{"formula": "NpRh3", "sg": "R-3m", "xc": "LDA", "total magnetic moment per atom [μB/atom]": 0.4}
{"formula": "rhombohedral CaYTeSe", "sg": "R3m", "case": "neutral N in an interstitial position, 28-atom cell, chemical potentials of the pure elements", "xc": "PBEsol", "formation energy E_f [eV]": -1.2}
{"formula": "Ba2BiNbO6", "sg": "C2/m", "case": "(010) surface, 12.0 Å film", "xc": "HSE06", "theoretical bandgap energy [eV]": 3.6, "expt.": "Ba2BiNbO6 (double perovskite, R-3): band gap = 2.8 eV (film, 300 K, UV-vis-NIR absorption)"}
{"formula": "HfTaW2C4", "sg": "P-1", "xc": "PET-OMAD-S (machine-learned potential)", "volume [Å³ per atom]": 11}